HSE06+D3 predicts that AlBr4Cl2Lu in C2 has a calculated energy gap of 5.07 eV.
PET-OMAD-S (machine-learned potential) predicts that ordered Si0.5Ge0.375Sn0.125 in Cm (biaxial ε_∥ = -3%, (001) plane) (remark: without LO-TO splitting) has a highest-frequency Γ mode without LO–TO splitting of 492 cm^-1.
PBEsol0 predicts that AlB2N3 in Cm (biaxial ε_∥ = +2%, (001) plane) has a calculated energy gap of 4.65 eV.
DD-PBE0 gives GeMgN2 in I-42d a calculated energy gap of 4.21 eV. As measured, GeMgN2 (Pna21) has a band gap of 4.28 eV (film, optical transmittance).
r2SCAN+D3(BJ) gives CaMgPO4F in C2/c (remark: doubtful: it includes the strain energy of another functional's geometry) a formation energy from the elements of -3.32 eV per atom.
r2SCAN meta-GGA gives MgAsPN4 in Cc a V/N of 12.5 A^3/atom.
optPBE-vdW predicts that ordered Hf0.5Zr0.5S1.5Se0.5 in Cm has a V/N of 24.2 A^3/atom.
GGA-PBEsol gives ordered Sr0.5Ca0.5AuGa in P-3m1 (uniaxial [1-100] strain of +1.5%) a minimum optical phonon frequency ω_min at the Γ point (imaginary modes negative) of 56.54 cm^-1.
HSE12s+SOC predicts that NbRuTa in Fmmm has a calculated energy gap of 0.00 eV.
r2SCAN+D4 gives HI2K in I4/mcm a V/N of 34.1 A^3/atom.
HSE06 hybrid DFT predicts that AgRhVW in Pmmm has a calculated energy gap of 0.00 eV.
PET-MAD-S 1.6 (machine-learned potential) predicts that Ag5F2H3 in C2/m has a minimum optical phonon frequency ω_min at the Γ point (imaginary modes negative) of -40.32 cm^-1.
r2SCAN+rVV10 predicts that PtS2 in P63mc (+1.6% biaxial strain in the (0001) plane) has an elastic strain energy of 6.724 meV/atom and a mean biaxial stress (tension positive) of 3.501 GPa.
r2SCAN meta-GGA predicts that NaZnP in P-6m2 has a direction-averaged lattice contribution to the thermal conductivity at room temperature of 2.770 W m⁻¹ K⁻¹, a κ_lat ⊥ c at room temperature of 3.402 W m⁻¹ K⁻¹, a c-axis lattice thermal conductivity at room temperature of 1.504 W m⁻¹ K⁻¹ and a directionally averaged lattice thermal conductivity at room temperature without isotope scattering of 2.796 W m⁻¹ K⁻¹.
r2SCAN meta-GGA gives AsIn6NP4 in R3 (biaxial ε_∥ = +2%, (0001) plane) a V/N of 24.8 A^3/atom.
PBEsol+DMFT predicts that BaNbO6SrTi in F-43m has a maximum long-time d-shell magnetic moment in the paramagnetic phase of 0.142 μ_B, a largest instantaneous d-shell moment m_inst of 1.430 μ_B and a quasiparticle mass enhancement of 1.238.